Computed values

Crystal; Symmetry; Theory; Result; measured
RbScGeCl₆; P312; r2SCAN+rVV10 shifted to the HSE06 gap; "real part of the refractive index at 589 nm with the electric field perpendicular to c 1.90; index of refraction along c at a wavelength of 589 nm 1.81"; -
germanium(II) telluride; Cmcm; r2SCAN+rVV10; "band gap pressure coefficient -155 meV/GPa; computed band-gap deformation potential dE_g/d ln V 4.29 eV; K 27.8 GPa"; GeTe (R3m): bulk modulus = 36.7 GPa (resonant ultrasound spectroscopy at room temperature)
Tl₂PbZrTe₄; C2/c; r2SCAN+rVV10; computed min. direct gap (incl. SOC) 0.56 eV; -
LiBeBO₃; P-1; r2SCAN shifted to the HSE06 gap; "principal refractive index at 589 nm (axis inclined 8° to c) 1.57; n(589 nm) at 27° from the a axis 1.62; index of refraction at 589 nm along a principal axis tilted 43° from b 1.63"; -
Ca₄BiS₂; Cmcm; DFT-r2SCAN; maximum magnon propagation speed 32 km/s; -
BaMnFeF₇; P2₁/c; r2SCAN+U; "single-crystal elastic constant C11 77.4 GPa; single-crystal elastic constant C12 43.1 GPa; single-crystal elastic constant C13 44.2 GPa; single-crystal elastic constant C22 122 GPa; single-crystal elastic constant C23 43.5 GPa; single-crystal elastic constant C33 79.0 GPa"; -
In7SnBi5; Cm; r2SCAN+rVV10; Fermi-level density of states g(EF) in the presence of SOC 0.45 per eV per atom; -
BaPd₂SnSe₄; I-42m; DFT-HSE06; computed bandgap energy 0.00 eV; -